We ran HSE on TiPtS4 (P2/m, monoclinic) and found that its calculated smallest direct gap is 0.983 eV.
When CsCl (Pm-3m) is measured, the band gap is 8.3 eV. We ran DFT-LDA on rocksalt CsCl and found that its calculated smallest direct gap is 4.880 eV.
When ordered Cd0.5Hg0.5ClBr (P2_1/m, monoclinic) (+0.8% uniaxial strain parallel to [010]) is calculated with PBE+D3(BJ), the calculated smallest direct gap is 2.161 eV.
Experiment gives WS2 (R3m) a smallest direct gap of 2.06 eV (3R, 77 K, A exciton transition energy, exciton binding not added). When rhombohedral WS2 is calculated with rSCAN, the calculated smallest direct gap is 2.027 eV.
When GeSi3O8 (Immm) (-0.75% biaxial strain in the (001) plane) is calculated with r²SCAN, the calculated smallest direct gap is 4.807 eV.
When Sr2TiN2Br2 (I4/mmm, tetragonal) (pressure: 20 GPa) is calculated with r²SCAN, the calculated smallest direct gap is 0.685 eV.
When Be3ZnO4 (Amm2, orthorhombic) (+0.75% uniaxial strain parallel to [010]) is calculated with HSE06@PBE, the calculated smallest direct gap is 5.440 eV.
We ran HSE06@PBE on BeGeP2 (I-42d, tetragonal) (-1.5% uniaxial strain parallel to [001]) and found that its calculated smallest direct gap is 1.739 eV.
In experiments on GaAlO3 (alloy, R-3c), the band gap is 6.45 eV (film, XPS energy-loss onset). We ran GGA-PBE on GaAlO3 (R3c, rhombohedral) and found that its calculated smallest direct gap is 3.708 eV.
In experiments on MgZn2O3 (alloy, P63mc), the band gap is 3.99 eV (film, optical transmission). We ran AM05 on MgZn2O3 (P3m1, trigonal) (pressure: 4 GPa) and found that its calculated smallest direct gap is 1.316 eV.
We ran GGA-PBE on ordered Cd0.5Mg0.5S (R3m, rhombohedral) and found that its calculated smallest direct gap is 1.831 eV.
We ran GGA-PBEsol on ordered LiTa0.5Nb0.5O3 (R3, rhombohedral) and found that its calculated smallest direct gap is 3.525 eV.